crystal & symmetry & functional & remark & result & experimental value \\
\hline
Rb6Ba4Cu12Se13 & Im-3 & HSE06 hybrid DFT & - & computed least direct gap 1.79 eV; computed band gap with spin-orbit coupling 1.75 eV & - \\
Br5NbRb2S & #107 & HSE06 hybrid DFT & - & computed least direct gap 2.20 eV; computed band gap with spin-orbit coupling 2.09 eV & - \\
Li2UCl5 & Pmmn & HSE06 hybrid DFT & - & computed least direct gap 3.06 eV & - \\
Li2HfZrRh2Ge2 & P-4m2 & HSE06 hybrid DFT & - & computed least direct gap 2.27 eV; computed band gap with spin-orbit coupling 1.98 eV; computed least direct gap with spin-orbit coupling 2.22 eV & - \\
K2IF7 & C2/c & r2SCAN meta-GGA & - & computed least direct gap 4.10 eV; computed band gap with spin-orbit coupling 3.89 eV & - \\
O7Si2SrZr & #5 & HSE06 hybrid DFT & - & computed least direct gap 6.58 eV; computed band gap with spin-orbit coupling 6.48 eV & - \\
LiGe2N3 & Cmc21 & HSE06 hybrid DFT & - & computed least direct gap 4.38 eV; computed band gap with spin-orbit coupling 4.38 eV & band gap 3.9 eV (powder, diffuse reflectance), band gap 4.16 eV \\
CeLi5Te4 & #71 & HSE06 hybrid DFT & - & computed least direct gap 2.23 eV & - \\
As4Hf3Ni4 & #121 & HSE06 hybrid DFT & - & computed least direct gap 1.18 eV; computed band gap with spin-orbit coupling 0.76 eV; computed least direct gap with spin-orbit coupling 1.14 eV & - \\
CeScO3Cl & C2/m & HSE06 hybrid DFT & - & computed least direct gap 3.56 eV; computed band gap with spin-orbit coupling 3.42 eV; computed least direct gap with spin-orbit coupling 3.42 eV & - \\
IrO9Se3 & #9 & HSE06 hybrid DFT & - & computed least direct gap 1.05 eV & - \\
AgO6ScSi2 & #15 & HSE06 hybrid DFT & - & computed least direct gap 4.83 eV; computed band gap with spin-orbit coupling 4.69 eV & - \\
Tb7PtI12 & R-3 & r²SCAN+rVV10 & 4f levels left out & computed least direct gap 0.30 eV; computed band gap with spin-orbit coupling 0.18 eV & - \\
C12H14Cu3N16O6 & #2 & HSE06 hybrid DFT & - & computed least direct gap 3.07 eV & - \\
GaIrS3 & #11 & HSE06 hybrid DFT & - & computed least direct gap 2.22 eV; computed band gap with spin-orbit coupling 1.92 eV; computed least direct gap with spin-orbit coupling 2.25 eV & - \\
FeLaN3 & #11 & HSE06 hybrid DFT & - & computed least direct gap 0.41 eV & - \\